tetragonal AlNaTe2 (I4/mcm, #140), +3% [100] uniaxial strain by GGA-PBEsol (remark: doubtful) => direction-averaged hole mass mh (harmonic mean) 0.660 m₀
trigonal AsIn3PSb (P3m1, #156) by GGA-PBE => ΔHf -0.18 eV atom⁻¹
trigonal InN3Sc2 (P-3m1, #164), +3% equibiaxial strain in (0001), other strain components zero by r2SCAN+D3(BJ) (remark: without LO-TO splitting) => highest optical phonon frequency at Γ 596 cm⁻¹
CdSnO3 (R32) by GGA-PBE => calculated bandgap energy 0.37 eV [measured: CdSnO3 (perovskite): band gap = 3.0 eV]
monoclinic Li2ScSe4Ta (P2/m, #10) by GGA-PBE => density of states within about 0.2 eV of the Fermi energy 0.416 states/eV per atom
Ge2SeTe (Cm), -0.75% uniaxial strain along [010] by r²SCAN => lattice constant a 13.72 Å, length of lattice vector b 4.029 Å, c-axis lattice parameter 11.98 Å, theoretical density 5.614 g cm⁻³, avg. NN distance rNN 2.659 Å, smallest first-neighbour distance of tellurium 2.771 Å
α-silver gallate by GGA-PBEsol => calculated smallest valence-to-conduction band gap at the same k-point 1.840 eV [measured: AgGaO2 (Pna21): band gap = 2.2 eV (powder)]
trigonal HfSe2Te2W (P3m1, #156) by rev-vdW-DF2 => density of states within about 0.2 eV of the Fermi energy 0.293 states/eV per atom
SnSiO4 (P21), +1.6% biaxial strain in the (100) plane, other dimensions held by rigid-ion Morse (force field) => mean biaxial stress (tension positive) 0.338 GPa
rhombohedral BiSbSnTe4 (R3m, #160) by r2SCAN+rVV10 => density of states within about 0.2 eV of the Fermi energy 0.222 states/eV per atom
Ba2ZrSnO6 (P4/mmm), +2.4% biaxial strain in the (001) plane, other dimensions held by GGA-PBEsol => E(ε) − E(0) 17.42 meV per atom, mean biaxial stress (tension positive) 7.983 GPa
rhombohedral Fe6Ge3LiSi (R3m, #160), ε = -3.6% along [0001], all other strain components zero by GGA-PBE => density of states within about 0.4 eV of the Fermi energy 0.753 states/eV per atom, spin polarisation in the vicinity of the Fermi level -54.88 %, largest atomic spin magnetic moment 1.574 Bohr magnetons, σ (uniaxial, tension positive) -10.30 GPa
orthorhombic CoRu3 (Pmm2, #25) by revTPSS => density of states within about 0.2 eV of the Fermi energy 0.983 states/eV per atom, Fermi-surface average of vF 3.969 10⁵ m/s, spin polarisation in the vicinity of the Fermi level -2.25 %, largest atomic spin magnetic moment 0.731 Bohr magnetons
trigonal MoSe4Ta (P-3m1, #164) by PBE+D3(BJ) => lattice constant a 3.352 Å, c-axis lattice parameter 25.33 Å, theoretical density 7.987 g cm⁻³, avg. NN distance rNN 2.561 Å
InWO3 (Pm-3m), -0.75% uniaxial strain along [001] by GGA-PBEsol (remark: doubtful) => density of states within about 0.2 eV of the Fermi energy 0.240 states/eV per atom
CoBi (P63/mmc) by PET-OMat-S (machine-learned potential) => single-crystal elastic constant C44 65.76 GPa, VRH Poisson's ratio 0.282, isotropic aggregate VP 3.551 km/s, polycrystalline transverse sound velocity 1.957 km/s, Debye temperature (elastic) 243.4 K
orthorhombic Al3AsP2 (Imm2, #44), using the Ga3P2As cell parameters by GGA-PBEsol => static dielectric constant κ 10.8
rhombohedral ordered In0.2Al0.8P (R3m, #160), -3% [0001] uniaxial strain by GFN1-xTB (tight binding) => mean atomic volume 22.1 Å³ per atom
TiSiC2 (P3m1) by GGA-PBE => G_Hill 76.04 GPa, VRH Young's modulus 200.0 GPa, single-crystal elastic constant C11 331.9 GPa, single-crystal elastic constant C12 106.1 GPa, single-crystal elastic constant C13 97.63 GPa
triclinic GeLaO7SiY (P1, #1), (010) plane strained biaxially by +1.2% by GGA-PBEsol => mean atomic volume 14.3 Å³ per atom
trigonal ordered Mg0.25Cd0.25Zn0.5S (P3m1, #156), (0001) plane strained biaxially by -2% by GGA-PBEsol => E(ε) − E(0) 6.397 meV per atom, mean biaxial stress (tension positive) -2.448 GPa
CuAu-ordered GaAs0.5Sb0.5, (001) plane strained biaxially by +1.2% by GGA-PBEsol (remark: without LO-TO splitting) => highest optical phonon frequency at Γ 238 cm⁻¹
rhombohedral ordered NiGe0.25Si0.75 (R3, #146), (0001) plane strained biaxially by +0.5% by r²SCAN => mean atomic volume 11.6 Å³ per atom
monoclinic ordered Ta0.5Nb0.5W (P2/m, #10) by GGA-PBEsol => smallest first-neighbour distance of tungsten 2.768 Å, longest W bond length in the first coordination shell 2.786 Å